First-principles data

HSE run on BaMg2Au (space group Cmcm, #63) finished: volume = 28.7 Å³ per atom
HSE run on CdCN2 (space group R-3m, #166), (0001) biaxial strain, ε = +1% finished: calculated smallest direct gap = 3.638 eV
SevenNet-l3i5 (machine-learned potential) run on BaIr2BP (space group I4mm, #107) finished: lowest optical phonon at the zone centre (negative if imaginary) = 71.39 cm⁻¹
r²SCAN run on Na2H2S (space group C2/c, #15) finished: volume = 14.6 Å³ per atom
PET-OMAD-S (machine-learned potential) run on Sn3GeSi2 (space group Imm2) finished: formation energy = 0.11 eV per atom
TM run on TaP (space group I41md, #109) finished: formation energy = -1.01 eV per atom
HSE06+D3(BJ) run on AlInSi2S6 (space group Cm), -1.2% uniaxial strain along [100] finished: lowest optical phonon at the zone centre (negative if imaginary) = 61.46 cm⁻¹
MACE-MPA-0 (machine-learned potential) run on In4Pd4BiSb3 (space group P-43m) finished: formation energy = -0.35 eV per atom
PET-OMAD-S (machine-learned potential) run on Ca4AsSe2Cl (space group I4/mmm, #139) finished: shear modulus (Hill average) = 29.20 GPa, Young's modulus (Hill average) = 71.62 GPa, elastic constant C11 = 108.8 GPa, elastic constant C12 = 14.52 GPa, elastic constant C13 = 16.37 GPa, elastic constant C33 = 82.83 GPa
GGA-PBEsol run on RbKS (space group P4/nmm) finished: hole mass (harmonic mean over directions) = 1.718 m_e, shear modulus (Hill average) = 8.19 GPa, Young's modulus (Hill average) = 21.39 GPa, elastic constant C11 = 31.52 GPa, elastic constant C12 = 5.33 GPa
GGA-PBEsol run on LaNaOTe (space group P4/nmm, #129) finished: mean electron effective mass = 1.27 electron masses
MACE-MPA-0 (machine-learned potential) run on Hf2NbC3 (space group P-3m1, #164) finished: formation energy = -0.89 eV per atom
LDA run on TiTeSe2S2 (space group P-1), +3.6% biaxial strain in the (100) plane finished: energy relative to the unstrained cell = 14.82 meV/atom, mean in-plane stress, positive in tension = 2.704 GPa
HSE06+BSE run on B2S3 (space group Cmc21) finished: refractive index at 589 nm with excitons = 2.784
r²SCAN run on B5N3P2 (space group Imm2, #44) finished: formation energy = -0.58 eV per atom
GGA-PBEsol run on MnTe (space group Cmc21, #36) finished: volume = 29.0 Å³ per atom [lab value: MnTe (P63/mmc): volume 25.20 Å³/atom (diffraction)]